| Crystal | Symmetry | Case | Theory | Remark | Cell volume per atom [Å^3/atom] | experiment |
|---|---|---|---|---|---|---|
| trigonal NbMoS₂Se₂ | No. 156 | -1.2% biaxial strain in the (0001) plane | PBE+D3(BJ) | - | 18.8 | - |
| tetragonal CdSnSeTe | No. 123 | - | PET-MAD-S 1.6 (machine-learned potential) | - | 27.7 | - |
| orthorhombic BiSb₃Se₂Te₄ | No. 44 | at 1.5 GPa | GGA-PBEsol | - | 28.5 | - |
| zinc-blende silver(I) iodide | - | started as I-4m2 | SCAN | - | 35.3 | volume = 34.31 Å³/atom (diffraction) |
| cubic zinc sulphide | - | +2% uniaxial strain along [111] | PW91 | - | 20.7 | unstrained ZnS (F-43m): volume = 20.51 Å³/atom (diffraction) |
| monoclinic YGa₂InN₄ | No. 10 | - | GGA-PBEsol | - | 11.4 | - |
| cubic SrTiO3 | Pm-3m | -1% biaxial strain in the (001) plane | GGA-PBE | - | 12.1 | unstrained SrTiO3 (Pm-3m): volume = 11.91 Å³/atom (diffraction) |
| rhombohedral KCr₈O₁₃ | No. 148 | - | PBE+U | - | 11.3 | - |
| hexagonal NbCrSe₂ | No. 187 | -2% biaxial strain in the (10-10) plane | MACE-MPA-0 (machine-learned potential) | not the ground state | 21.8 | - |
| pyrochlore calcium pyrotantalate | - | - | CHGNet 0.3.0 (machine-learned potential) | - | 13.3 | volume = 12.67 Å³/atom (diffraction) |
| rhombohedral TiWNi₃Al₃ | No. 160 | - | GGA-PBEsol | - | 13.1 | - |
| Cr | Im-3m | at 9 GPa | ADP (force field) | - | 11.5 | Cr (Im-3m) at ambient pressure: volume = 11.99 Å³/atom (diffraction) |
| K2NiF4-type C2S | - | +1% biaxial strain in the (110) plane | rigid-ion Morse (force field) | - | 11.2 | unstrained Ca2SiO4 (P21/c): volume = 12.32 Å³/atom (diffraction) |
| pyrite-type palladium diantimonide | - | - | r²SCAN | - | 23.1 | volume = 22.45 Å³/atom (diffraction) |
| B3N2P | P-6m2 | - | rev-vdW-DF2 | - | 9.7 | - |
| hexagonal TaVC₂ | No. 187 | - | MACE-MPA-0 (machine-learned potential) | - | 12.1 | - |